Calculated properties

compound; space group; case; method; remark; calculated band gap [eV]; experiment
Hg5Zn3S7Se; P3m1; -1.5% biaxial strain in the (11-20) plane; hybrid DFT (HSE06); doubtful: the step to a band edge, which was taken from another method's bands, may not hold here; 0.33; -
demicheleite-(Cl) (BiSCl); Pnma; +1% biaxial strain in the (001) plane; DFT (r2SCAN); -; 2.12; unstrained BiSCl (SbSI type, Pnma): band gap 1.89 eV
Pb3S2Se; I4/mmm; -; HSE06@PBE; -; 0.73; -
monoclinic LaLuTa₂O₈; C2, #5; +1% biaxial strain in the (001) plane; DFT (PBE); -; 4.03; -
trigonal Mo₂S₃Se; P3m1, #156; +3% biaxial strain in the (0001) plane; PBE0@PBE; -; 1.43; Mo2S3Se (alloy, P63/mmc): optical gap 1.79 eV (1 layer, photoluminescence)
Ga3AlPAs3; Pm; -; hybrid DFT (HSE06); -; 1.86; -
trigonal W₄S₇Se; P3m1, #156; -2% uniaxial strain along [11-20]; HSE06@PBE; -; 1.34; -
monoclinic Cd₃HgZnSe₅; Cm, #8; -; hybrid DFT (HSE06); -; 1.24; -